Simulation summary

[PBE+D3] monoclinic perovskite bismuth manganite [No. 15]: enthalpy of formation = -1.48 eV per atom
[HSE] D022 TaPd₃ [No. 139]: enthalpy of formation = -0.58 eV per atom; vs observed: formation enthalpy -144.4 kJ/mol (direct synthesis calorimetry at 1473 K)
[HSE06, corrected for spin-orbit coupling] thorium oxyselenide [No. 129]: enthalpy of formation = -3.12 eV per atom
[OFR2] A15 V₃Ir: enthalpy of formation = -0.53 eV per atom
[MS2] rhombohedral praseodymium aluminate: enthalpy of formation = -3.38 eV per atom
[PBE0] double perovskite strontium yttrium niobate: enthalpy of formation = -3.23 eV per atom
[r²SCAN] lithium trihydrogen selenite [No. 7]: enthalpy of formation = -1.10 eV per atom; vs observed: formation enthalpy -1371.7 kJ/mol, or -1.1847 eV/atom (single crystal, 298.15 K, solution calorimetry)
[GGA-PBEsol] BaNd₂Ti₃O₁₀ [No. 11] (remark: it relaxed far from the starting structure): enthalpy of formation = -3.32 eV per atom
[HSEsol] ThCr2Si2-type LaPd₂As₂: enthalpy of formation = -1.13 eV per atom
[r2SCAN+D3] Zn3P2S8 [P-4n2]: enthalpy of formation = -0.58 eV per atom
[r2SCAN+rVV10] Li3N [P6/mmm]: enthalpy of formation = -0.46 eV per atom; vs observed: formation enthalpy -164 kJ/mol
[r²SCAN] calcite-type iron borate: enthalpy of formation = -2.12 eV per atom
[MS2] rhombohedral chromium tribromide: enthalpy of formation = -1.00 eV per atom; vs observed: formation enthalpy -432.6 kJ/mol (298.15 K)
[BLYP] RbCuZrSe3 [Cmcm]: enthalpy of formation = -1.17 eV per atom
[vdW-DF3-opt2] rutile iron(II) fluoride: enthalpy of formation = -2.00 eV per atom; vs observed: formation enthalpy -711.3 kJ/mol (298 K)
[DFT-LDA] kagome-staircase nickel orthovanadate: enthalpy of formation = -1.82 eV per atom
[AM05] Ba₂GaSe₄ [No. 14]: enthalpy of formation = -1.44 eV per atom
[DFT-LDA] RbAuI₃ [No. 12]: enthalpy of formation = -0.65 eV per atom
[r2SCAN0] CsCl-type iron monoaluminide: enthalpy of formation = -0.20 eV per atom; vs observed: formation enthalpy -50 kJ/mol (B2)
[BEEF-vdW] C15 TaCo₂: enthalpy of formation = -0.17 eV per atom
[r²SCAN] La10OSe14 [I41/acd]: enthalpy of formation = -2.45 eV per atom
[SCAN] Pb4V2O4(Se2O5)(SeO3)4 [Fdd2]: enthalpy of formation = -1.36 eV per atom
[r2SCAN0] ZrSeS [P3m1]: enthalpy of formation = -1.80 eV per atom
[r2SCAN+D3] NaMgF3 [Pnma]: enthalpy of formation = -3.55 eV per atom; vs observed: formation enthalpy -1702 kJ/mol (powder, 298 K, precipitation calorimetry)
[r²SCAN] orthorhombic Ag₈SnSe₆ (remark: it relaxed far from the starting structure): enthalpy of formation = -0.21 eV per atom; vs observed: formation enthalpy -320 kJ/mol (from the EMF of concentration cells)
[r2SCAN+D3] ZrSiS [P4/nmm]: enthalpy of formation = -1.41 eV per atom
[r2SCAN0] CrB-type scandium monosilicide: enthalpy of formation = -0.87 eV per atom
[r²SCAN] NbPt3 [P21/m]: enthalpy of formation = -0.73 eV per atom
[GGA-PBE] Ag₂PdO₂ [No. 71]: enthalpy of formation = -0.19 eV per atom
[GGA-PBE] Ba2SmInSe5 [Cmc21]: enthalpy of formation = -1.65 eV per atom
[r²SCAN] neodymium zirconate [No. 227]: enthalpy of formation = -3.75 eV per atom; vs observed: formation enthalpy -967.24 kcal/mol (298 K)
[GGA-PBEsol] C-type yttrium oxide: enthalpy of formation = -3.67 eV per atom; vs observed: formation enthalpy -1900 kJ/mol, or -3.9 eV/atom (298 K)